First-principles data

Cs2LiPSe4 in Fddd; r²SCAN; average volume per atom 34.4 Å3/atom
gamma-Ti3O5 in C2/c; r²SCAN; average volume per atom 10.7 Å3/atom; vs expt.: volume = 10.68 Å³/atom (300 K, diffraction)
Sc6As5Te in C2/m, (131) surface; r²SCAN; surface energy per unit area 0.66 J m-2
Sr2RhCu in R3m; r²SCAN; formation energy from the elements -0.22 eV/atom
Dy2Au3Ga5 in Ibam, (120) surface; r²SCAN; workfunction 4.12 eV
RbGaTe2 in I4/mcm; HSE; computed electronic band gap 1.66 eV
Sr2ZnGe2O7 in P-421m; HSE; computed minimum direct energy gap 5.05 eV; vs expt.: band gap = 4.31 eV (powder, 295 K, diffuse reflectance)
BaH2 in Pnma, no spin; r²SCAN+rVV10; volumetric mass density 4.25 g/cm3; cohesion energy 2.96 eV/atom; vs expt.: BaH2 (Pnma): density = 4.16 g/cm³